* Li3Sb (Fm-3m): r2SCAN meta-GGA lattice constant a 6.532 Å, ρ 3.398 g/cm^3, average nearest-neighbor distance 2.828 Å, shortest center-to-vertex distance in the Li coordination polyhedron 2.828 Å, maximum first-shell bond length around lithium 2.828 Å [expt.: a = 6.572 Å (β, BiF3 type, low-temperature phase, below 923 K), density 3.34 g/cm³ (β, X-ray density)]
* ordered In0.5Ga0.5N (P3m1), (0001)-plane biaxial strain: +2.4%: GGA-PBEsol lattice constant a 3.431 Å, lattice parameter c 5.412 Å, ρ 6.396 g/cm^3, average nearest-neighbor distance 2.010 Å, shortest center-to-vertex distance in the N coordination polyhedron 1.932 Å, maximum first-shell bond length around nitrogen 2.175 Å
* As2CaMg2 (P-3m1), (0001)-plane biaxial strain: +0.75%: GGA-PBEsol lattice constant a 4.370 Å, lattice parameter c 7.008 Å, ρ 3.417 g/cm^3, average nearest-neighbor distance 2.736 Å, shortest center-to-vertex distance in the As coordination polyhedron 2.655 Å, maximum first-shell bond length around arsenic 3.058 Å [expt.: unstrained As2CaMg2 (Al2CaSi2 type, P-3m1): a = 4.34, c = 7.13 Å (X-ray diffraction), density 3.4 g/cm³ (X-ray density)]
* C15 Mo2Zr (Fd-3m): GGA-PBEsol lattice constant a 7.530 Å, ρ 8.808 g/cm^3, average nearest-neighbor distance 2.816 Å [expt.: a = 7.6 Å (C15), density 8605 kg/m³ (C15 Laves, polycrystal, X-ray density)]
* rock salt AgCl (Fm-3m), 2 GPa: GGA-PBEsol lattice constant a 5.390 Å, ρ 6.079 g/cm^3, average nearest-neighbor distance 2.695 Å, shortest center-to-vertex distance in the Ag coordination polyhedron 2.695 Å, maximum first-shell bond length around silver 2.695 Å, volume change -3.191 % [expt.: AgCl (Fm-3m) at ambient pressure: density 5.56 g/cm³ (single crystal, 293 K); AgCl (chlorargyrite, rock salt, Fm-3m) at ambient pressure: a = 5.549 Å (299 K, X-ray diffraction)]
* tetragonal GeO2, (001)-plane biaxial strain: -0.75%: GGA-PBEsol lattice constant a 4.397 Å, lattice parameter c 2.900 Å, ρ 6.198 g/cm^3, average nearest-neighbor distance 1.887 Å, shortest center-to-vertex distance in the O coordination polyhedron 1.887 Å, maximum first-shell bond length around oxygen 1.902 Å [expt.: unstrained GeO2 (P42/mnm): a = 4.396 Å (298 K, X-ray powder diffraction); unstrained GeO2 (α, tetragonal, P42/mnm): density 6.239 g/cm³ (293 K)]
* δ′-LiAl3 (Pm-3m): GGA-PBEsol lattice constant a 3.997 Å, ρ 2.285 g/cm^3, average nearest-neighbor distance 2.826 Å, mean separation ⟨d⟩ between lithium and its 12 closest neighbors 2.826 Å [expt.: a = 4.01 Å (δ' (L1_2), precipitate in Al-Li alloys)]
* fcc Pb: GGA-PBEsol lattice constant a 4.938 Å, ρ 11.43 g/cm^3, average nearest-neighbor distance 3.491 Å, mean separation ⟨d⟩ between lead and its 12 closest neighbors 3.491 Å [expt.: a = 4.939 Å (fcc), density 11.34 g/cm³ (cast)]
* cubic BN, 5 GPa: GGA-PBEsol lattice constant a 3.593 Å, ρ 3.555 g/cm^3, average nearest-neighbor distance 1.556 Å, shortest center-to-vertex distance in the B coordination polyhedron 1.556 Å, maximum first-shell bond length around boron 1.556 Å, volume change -1.255 % [expt.: BN (cubic, zincblende, F-43m) at ambient pressure: density 3.48 g/cm³ (theoretical density); BN (zincblende, F-43m) at ambient pressure: a = 3.62 Å (298 K)]
* Pt2Cu3 (P-3m1): GGA-PBEsol lattice constant a 4.124 Å, lattice parameter c 5.016 Å, ρ 13.05 g/cm^3, average nearest-neighbor distance 2.460 Å
* zinc-blende HgSe (F-43m), at 8 GPa: r2SCAN meta-GGA lattice constant a 5.952 Å, ρ 8.807 g/cm^3, average nearest-neighbor distance 2.577 Å, shortest center-to-vertex distance in the Hg coordination polyhedron 2.577 Å, maximum first-shell bond length around mercury 2.577 Å, volume change -11.23 % [expt.: HgSe (F-43m) at ambient pressure: a = 6.08 Å; HgSe (sphalerite, F-43m) at ambient pressure: density 8.25 g/cm³]
* AlGaO3 (R3m): rev-vdW-DF2 lattice constant a 3.029 Å, lattice parameter c 19.52 Å, ρ 4.649 g/cm^3, average nearest-neighbor distance 1.861 Å, shortest center-to-vertex distance in the Al coordination polyhedron 1.894 Å, maximum first-shell bond length around aluminum 2.095 Å